Calculated properties

When a two-dimensional structure of ZnSnBr$_6$ is calculated with LDA+U, the computed smallest direct gap is 2.108 eV. When monoclinic PdNi$_7$Si$_8$ (Pm) (-1% equibiaxial strain in (010)) is calculated with MACE-MPA-0 (machine-learned potential), the energy relative to the unstrained cell is 0.974 meV/atom and the mean in-plane stress, positive in tension is -1.223 GPa. We ran GGA-PBE on FeNi3B4 (Pm) and found that its density of states at the Fermi level is 0.410 states/eV per atom, its spin polarisation near the Fermi level is -10.08 % and its largest spin moment on one atom is 0.779 μB. When orthorhombic TiMo$_2$ (Fmmm) (+1% equibiaxial strain in (010)) is calculated with GGA-PBEsol, the volume is 16 Å³ per atom. We ran GGA-PBEsol on WC-type MoN (P-6m2) and found that its lattice constant a is 2.842 Å, its lattice constant c is 2.823 Å, its density is 9.244 g/cm³ and its mean distance to the nearest neighbour is 2.165 Å. Measurements on it find a = 2.87, c = 2.81 Å (Bh). Measurements on MoN (hexagonal) find a density of 9.18 g/cm³ (theoretical density). When Hf3GeO8 (Cm) is calculated with optB88-vdW, the volume is 14 Å³ per atom. We ran PBE+rVV10L on monoclinic Co$_3$NiSi$_4$ (P2$_1$) (biaxially strained by +4.5% in the (100) plane, cell otherwise fixed) (remark: doubtful: the average over energy may be far from the value at the Fermi level itself, and can even change the other way) and found that its density of states within about 0.4 eV of the Fermi level is 0.430 states/eV per atom. When hexagonal GeS$_2$ (P6$_2$22) is calculated with GGA-PBE, the volume is 30 Å³ per atom. Experiment gives GeS2 (I-42d) a volume of 22.88 Å³/atom (diffraction).